DFT results

[PBE0] GaIn2Cu3Se6 in P-4m2, No. 115, under biaxial strain of +1% in the (001) plane: calculated smallest direct gap = 1.351 eV
[mBJ] trihafnium tetranitride (Hf3N4) in Fd-3m, No. 227: calculated smallest direct gap = 2.170 eV [experimental value: Hf3N4 (I-43d): band gap = 1.8 eV (at an unstated temperature, by x-ray absorption and emission)]
[hybrid DFT (HSE06)] AlMgPO5 in P21/c, No. 14, +1.12% shear, axes [010] and [001]: calculated smallest direct gap = 7.054 eV
[DFT (r2SCAN)] Al2Ga4PAs5 in Cm, No. 8, (100) biaxial strain, ε_∥ = +3%, ε_⊥ = 0: calculated smallest direct gap = 0.967 eV
[PBE0@PBE] cadmium metastannate (CdSnO3) in R32, No. 155, under biaxial strain of +1.6% in the (11-20) plane: calculated smallest direct gap = 2.670 eV [experimental value: unstrained CdSnO3 (Pnma): band gap = 3.0 eV (powder)]
[DFT (PBEsol)] AgNa3O in Pm-3m, No. 221: calculated smallest direct gap = 0.565 eV
[MS2] ferrous disulfide (FeS2) in Pnnm, No. 58, using the FeSe2 cell parameters: calculated smallest direct gap = 1.169 eV
[hybrid DFT (HSE06)] γ-copper monoiodide in F-43m, No. 216: calculated smallest direct gap = 2.557 eV [experimental value: band gap = 3.1 eV (approximate value)]
[PBE0@PBE] Al2AsPO8 in P222, No. 16, under biaxial strain of -0.8% in the (100) plane: calculated smallest direct gap = 6.309 eV
[PBE+D3(BJ)] LiLaPCl in R3m: calculated smallest direct gap = 2.197 eV
[hybrid DFT (HSE06)] tin(IV) oxide (SnO2) in P42/nmc, No. 137: calculated smallest direct gap = 2.564 eV [experimental value: SnO2 (P42/mnm): band gap = 3.6 eV (n-type)]
[PBE+D3(BJ)] In8Te3Se3S2 in P3m1, No. 156, +3.6% shear, axes [11-20] and [0001] (remark: doubtful: the gap is so narrow that the bands may be crossed or inverted): calculated smallest direct gap = 0.150 eV
[HSE06@PBE] AlGaN2 in P3m1, No. 156, +2% axial strain in the [1-100] direction: calculated smallest direct gap = 3.742 eV
[HSEsol] SnGeS4, ultrathin sheet, uniaxial strain of +2% in the sheet plane, transverse to the shortest primitive vector, no Poisson relaxation: calculated smallest direct gap = 1.989 eV
[DFT (PBE)] sodium lanthanum titanate (NaLaTi2O6) in Pmm2, No. 25, P = 5 GPa: calculated smallest direct gap = 2.266 eV
[rSCAN] TaVMoO8 in Cm, -4.5% biaxial strain in the (100) plane: calculated smallest direct gap = 2.068 eV
[DFT (LDA)] PbRb2GeO4 in C2, No. 5, using the Cs2PbGeO4 cell parameters: calculated smallest direct gap = 2.520 eV
[HSE06@PBE] strontium metaantimonate (SrSb2O6) in P-31m, No. 162, using the CaSb2O6 cell parameters: calculated smallest direct gap = 5.121 eV
[HSE06@PBE] wurtzite gallium mononitride, under biaxial strain of +2% in the (0001) plane: calculated smallest direct gap = 2.922 eV [experimental value: unstrained GaN (P63mc): band gap = 3.44 eV (direct)]
[PBE+D3(BJ)] W2MoS5Se in Cm, -1% uniaxial strain along [010]: calculated smallest direct gap = 1.565 eV
[hybrid DFT (HSE06)] GaAl5P6 in P31m, No. 157, under biaxial strain of -1.6% in the (0001) plane: calculated smallest direct gap = 2.776 eV
[HSE06@PBE] Cd4HgZnS6 in Cm, at 1 GPa: calculated smallest direct gap = 1.716 eV
[GW (G₀W₀@PBE)] CaF2 in P42/mnm, at 2.5 GPa: calculated smallest direct gap = 10.67 eV [experimental value: CaF2 (Fm-3m) at ambient pressure: smallest direct gap = 12.1 eV (far-UV reflectance)]
[DFT (PBE)] NbRb3Te4 in I-42m, No. 121: calculated smallest direct gap = 1.514 eV